First-principles data

DFT-r2SCAN predicts that Lu2S [P63mc] has a 300 K lattice-scattering resistivity in the basal plane of 139.0 micro-ohm cm, a phonon resistivity ρph parallel to c at T = 300 K of 114.0 micro-ohm cm, an electron-phonon mass enhancement parameter λ of 0.663 and an electron mean free path at 300 K of 2.104 nm. DFT-PBEsol predicts that VNb5N6 [R32] (remark: doubtful) has a 300 K lattice-scattering resistivity in the basal plane of 28.95 micro-ohm cm, a phonon resistivity ρph parallel to c at T = 300 K of 41.78 micro-ohm cm, an electron-phonon mass enhancement parameter λ of 0.099 and an electron mean free path at 300 K of 19.40 nm. DFT-r2SCAN predicts that Cu3AlS4 [I-42m] has a 300 K lattice-scattering resistivity in the basal plane of 38.78 micro-ohm cm, a phonon resistivity ρph parallel to c at T = 300 K of 39.03 micro-ohm cm, an electron-phonon mass enhancement parameter λ of 0.428 and an electron mean free path at 300 K of 4.981 nm. DFT-r2SCAN gives Ta4AuSiC2 [P-6m2] a 300 K lattice-scattering resistivity in the basal plane of 33.71 micro-ohm cm, a phonon resistivity ρph parallel to c at T = 300 K of 66.60 micro-ohm cm, an electron-phonon mass enhancement parameter λ of 0.508 and an electron mean free path at 300 K of 5.089 nm. DFT-r2SCAN gives Rh3Pt [I4/mmm] a 300 K lattice-scattering resistivity in the basal plane of 6.136 micro-ohm cm, a phonon resistivity ρph parallel to c at T = 300 K of 6.839 micro-ohm cm, an electron-phonon mass enhancement parameter λ of 0.422 and an electron mean free path at 300 K of 6.496 nm. DFT-r2SCAN gives Mo3Rh2Pt [P4/mmm] a 300 K lattice-scattering resistivity in the basal plane of 11.40 micro-ohm cm, a phonon resistivity ρph parallel to c at T = 300 K of 15.59 micro-ohm cm, an electron-phonon mass enhancement parameter λ of 0.451 and an electron mean free path at 300 K of 10.12 nm. DFT-PBEsol gives HfNi6Al [P4/mmm] (using the HfNi6Sn cell parameters) a 300 K lattice-scattering resistivity in the basal plane of 21.67 micro-ohm cm, a phonon resistivity ρph parallel to c at T = 300 K of 29.51 micro-ohm cm, an electron-phonon mass enhancement parameter λ of 0.126 and an electron mean free path at 300 K of 11.88 nm. DFT-r2SCAN gives ScAlSi [I4/mmm] (using the ScAlGe cell parameters) a 300 K lattice-scattering resistivity in the basal plane of 23.53 micro-ohm cm, a phonon resistivity ρph parallel to c at T = 300 K of 23.57 micro-ohm cm, an electron-phonon mass enhancement parameter λ of 0.397 and an electron mean free path at 300 K of 7.275 nm. DFT-r2SCAN gives IrCu7 [P4/mmm] a 300 K lattice-scattering resistivity in the basal plane of 6.793 micro-ohm cm, a phonon resistivity ρph parallel to c at T = 300 K of 6.577 micro-ohm cm, an electron-phonon mass enhancement parameter λ of 0.166 and an electron mean free path at 300 K of 17.72 nm. DFT-PBEsol gives NbGeAs [P4/nmm] a 300 K lattice-scattering resistivity in the basal plane of 53.81 micro-ohm cm, a phonon resistivity ρph parallel to c at T = 300 K of 57.80 micro-ohm cm, an electron-phonon mass enhancement parameter λ of 0.284 and an electron mean free path at 300 K of 6.349 nm. DFT-r2SCAN predicts that Cu2Al3 [P-3m1] has a 300 K lattice-scattering resistivity in the basal plane of 6.140 micro-ohm cm, a phonon resistivity ρph parallel to c at T = 300 K of 7.600 micro-ohm cm, an electron-phonon mass enhancement parameter λ of 0.227 and an electron mean free path at 300 K of 22.43 nm. DFT-r2SCAN gives hafnium indium carbide MAX phase (under an applied pressure of 16 GPa) a 300 K lattice-scattering resistivity in the basal plane of 7.856 micro-ohm cm, a phonon resistivity ρph parallel to c at T = 300 K of 37.93 micro-ohm cm, an electron-phonon mass enhancement parameter λ of 0.163 and an electron mean free path at 300 K of 17.28 nm. In the lab, Hf2InC (P63/mmc) at ambient pressure shows a resistivity of 20 μΩ cm (polycrystal, 295 K) and a resistivity of 19 μΩ cm (300 K). DFT-r2SCAN predicts that SrCuGa [P63/mmc] has a 300 K lattice-scattering resistivity in the basal plane of 19.17 micro-ohm cm, a phonon resistivity ρph parallel to c at T = 300 K of 33.99 micro-ohm cm, an electron-phonon mass enhancement parameter λ of 0.563 and an electron mean free path at 300 K of 5.024 nm. DFT-PBEsol predicts that NbO-type tungsten mononitride (+1% (001) biaxial strain) has a 300 K lattice-scattering resistivity in the basal plane of 18.63 micro-ohm cm, a phonon resistivity ρph parallel to c at T = 300 K of 18.07 micro-ohm cm, an electron-phonon mass enhancement parameter λ of 0.539 and an electron mean free path at 300 K of 6.420 nm. DFT-r2SCAN gives TiAg [P-3m1] (2 + 2 superlattice) a 300 K lattice-scattering resistivity in the basal plane of 118.6 micro-ohm cm, a phonon resistivity ρph parallel to c at T = 300 K of 104.4 micro-ohm cm, an electron-phonon mass enhancement parameter λ of 0.631 and an electron mean free path at 300 K of 1.743 nm. DFT-r2SCAN predicts that Ti2ZnSi [P4/mmm] has a 300 K lattice-scattering resistivity in the basal plane of 13.38 micro-ohm cm, a phonon resistivity ρph parallel to c at T = 300 K of 54.12 micro-ohm cm, an electron-phonon mass enhancement parameter λ of 0.334 and an electron mean free path at 300 K of 6.207 nm.